DFT results

- U2O2Cl5 (Cmmm): DFT (r2SCAN) local magnetic moment on U 1.23 μ_B, local magnetic moment on O -0.07 μ_B
- Sr3CoIrO6 (R-3c): DFT (r2SCAN) local magnetic moment on Co 2.64 μ_B, local magnetic moment on Ir 0.42 μ_B, local magnetic moment on O 0.11 μ_B [lab value: ordered moment = 3.6 μB (for Co, 4 K, neutron powder diffraction), ordered moment = 0.6 μB (for Ir, 4 K, neutron powder diffraction)]
- TaCrAlO6 (P4_2nm, no. 102): DFT (r2SCAN) local magnetic moment on Cr 1.73 μ_B
- AlPt3O8 (R-3m, no. 166): r²SCAN+rVV10 local magnetic moment on Pt 0.12 μ_B
- SrCs5 (Cmmm, no. 65): DFT (r2SCAN) local magnetic moment on Sr 0.05 μ_B
- NbP2S6 (P1, no. 1): r²SCAN+rVV10 local magnetic moment on Nb 0.58 μ_B
- TiMn2Te6 (C2/m, no. 12): r²SCAN+rVV10 local magnetic moment on Mn 3.59 μ_B, local magnetic moment on Ti 0.19 μ_B
- PaH2Cl2 (R-3m, no. 166): r²SCAN+rVV10 local magnetic moment on Pa 0.68 μ_B
- LiCe2Br6 (C2/m): r²SCAN+rVV10 local magnetic moment on Ce 1.33 μ_B
- ordered Fe3Sn0.5Si0.5 (P4/mmm, no. 123): DFT (r2SCAN) local magnetic moment on Sn -0.08 μ_B, local magnetic moment on Si -0.09 μ_B
- CrAg3F7 (Cm, no. 8): DFT (r2SCAN) local magnetic moment on Cr 2.15 μ_B
- NiTeF2 (P2/c, no. 13): r²SCAN+rVV10 local magnetic moment on Ni 1.72 μ_B, local magnetic moment on F 0.11 μ_B
- Ir2CaBaSi2 (P4mm, no. 99): r²SCAN+rVV10 local magnetic moment on Ba 0.03 μ_B
- NiCuF5 (P-1, no. 2): DFT (r2SCAN) local magnetic moment on Cu 0.54 μ_B, local magnetic moment on Ni 1.20 μ_B
- MnCeLi2Cl8 (P2/m, no. 10): r²SCAN+U+rVV10 local magnetic moment on Ce 0.09 μ_B, local magnetic moment on Mn 4.39 μ_B
- PtNiCa2O6 (C2/m, no. 12): r²SCAN+U local magnetic moment on Ni 1.56 μ_B, local magnetic moment on Pt -0.48 μ_B
- V2Gd2O7 (Fd-3m, no. 227): DFT (r2SCAN) local magnetic moment on V 0.84 μ_B
- InPbAg2Br8 (P2/m, no. 10): r²SCAN+rVV10 local magnetic moment on Ag 0.12 μ_B
- NbTeSe (R3m, no. 160): r²SCAN+rVV10 local magnetic moment on Nb 0.51 μ_B
- V2Y2O7 (Fd-3m, no. 227): r²SCAN+U local magnetic moment on V 0.85 μ_B
- BiCmCl6 (C2): r²SCAN+rVV10 Cm magnetic moment 6.68 μ_B
- Cr2La2Si2C (I4/mmm, no. 139): r²SCAN+rVV10 local magnetic moment on La -0.14 μ_B, local magnetic moment on Cr 1.55 μ_B, local magnetic moment on Si -0.09 μ_B, local magnetic moment on C -0.24 μ_B
- V2Te2O7F2 (P-1, no. 2): r²SCAN+U+rVV10 local magnetic moment on V 0.72 μ_B
- Ca4MgN (Cmcm): r²SCAN+rVV10 local magnetic moment on Mg 0.14 μ_B